First-principles data

[SOGGA11] Hg3AuCa in I4mm (remark: without LO-TO splitting): highest zone-center phonon = 135 cm⁻¹
[DFT (r2SCAN)] Na2AgAuTe2 in P-6m2 (remark: without LO-TO splitting): highest zone-center phonon = 167 cm⁻¹
[PET-OMAD-S (machine-learned potential)] Ta3Li2NaO6 in Cm: lowest optical phonon at the zone centre (negative if imaginary) = 166.1 cm⁻¹
[EAM (force field)] Fe2CoNi5 in P2/m: bulk modulus = 160 GPa
[PBEsol+SOC] VRbN2 in Fd-3m: formation energy = -0.82 eV per atom
[r2SCAN+rVV10] Al2HgSe2Te2 in C2: formation energy = -0.62 eV per atom
[DFT (r2SCAN)] diindium trisulfide in Imm2, uniaxial strain ∥ [100]: +1%: volume = 26.8 Å³ per atom; vs observed: unstrained In2S3 (R-3c): volume = 21.83 Å³/atom (diffraction)
[hybrid DFT (HSE06)] MnFeNiGa in F-43m, at 5 GPa (remark: doubtful: the run may have ended in a false, metastable or unconverged electronic or spin state): largest spin moment on one atom = 3.891 μB
[DFT (r2SCAN)] wakefieldite (yttrium vanadate): lattice constant a = 7.131 Å, lattice constant c = 6.296 Å, density = 4.229 g/cm³, mean distance to the nearest neighbour = 1.810 Å, shortest distance from V to another atom = 1.711 Å; vs observed: a = 7.12, c = 6.29 Å (zircon), density = 4.22 g/cm³ (298 K)
[DFT (PBEsol)] CoCaLiH6 in F-43m: calculated band gap = 1.87 eV
[MACE-MPA-0 (machine-learned potential)] CoIrV in P6_3/mmc: elastic constant C44 = 108.4 GPa, Poisson's ratio (Hill average) = 0.282, longitudinal speed of sound in a polycrystal = 5.759 km/s, transverse speed of sound in a polycrystal = 3.171 km/s, elastic Debye temperature = 453.0 K
[hybrid DFT (HSE06)] Hf2FeCoAl8 in I4/mmm: lowest optical phonon at the zone centre (negative if imaginary) = 109.2 cm⁻¹
[WC] Sn2TiHfC4 in P3m1, under biaxial strain of -3% in the (11-20) plane: calculated band gap = 1.03 eV
[DFT (r2SCAN)] NaCsPH in P3m1, 3 GPa: lowest optical phonon at the zone centre (negative if imaginary) = 110.5 cm⁻¹, mean electronic relative permittivity = 4.402, long-wavelength refractive index (mean over directions) = 2.098, birefringence (extraordinary less ordinary index) = -0.042
[DFT-LDA] ZnHfN2 in P3m1: volume = 11.5 Å³ per atom
[DFT (r2SCAN)] Ga3AlZn2O8 in R-3m: lattice constant a = 5.862 Å, lattice constant c = 14.24 Å, density = 5.817 g/cm³, mean distance to the nearest neighbour = 1.947 Å